- ZrWMo(121) surface [Imma]: PBEsol work function 4.05 eV
- Na2SrGeSb2(PO4)6 [C2/c]: r²SCAN bulk modulus 58 GPa
- Bi₂Se₃ [P-3c1]: vdW-DF3-opt2 volume 30.2 Å³ per atom [expt.: Bi2Se3 (R-3m): volume = 28.38 Å³/atom (diffraction)]
- Sr₂PtO₃(010) surface [Pmm2]: r2SCAN+rVV10 surface energy 0.87 J/m²
- Cd₄Ta₂O₉ [P2₁/c]: r²SCAN energy of formation -2.15 eV per atom
- La₃Bi₅O₈I₈ [Cmm2], Pb incorporated on the Bi sublattice: the study of a defect in DD-RSH-CAM (with r2SCAN+rVV10's lattice and size correction) defect's acceptor level by DD-RSH-CAM, above the valence-band top 0.40 eV, defect's deepest level by DD-RSH-CAM, from the nearer band edge 0.40 eV
- Li₄CaLaSbTe₂Se [P3m1]: G0W0 with spin-orbit coupling computed band gap 1.46 eV
- Ca₈Mo₇O₂₈(BO₃) [P1]: r2SCAN+U bulk modulus 77 GPa
- RuIn2Sn [P42/mnm]: r²SCAN density 8.32 g/cm³, energy above competing phases 83 meV/atom, cohesive energy 3.71 eV/atom, states at Fermi level 0.42 per eV per atom
- Rb₃₂ThTi₇O₃₂(110) surface [P1]: r²SCAN surface energy 0.33 J/m²
- Cd2Zn2PS2Br [P2221]: r2SCANh computed band gap 2.21 eV
- KAlTe₂(102) surface [I-42d]: r2SCAN+rVV10 surface energy 0.41 J/m²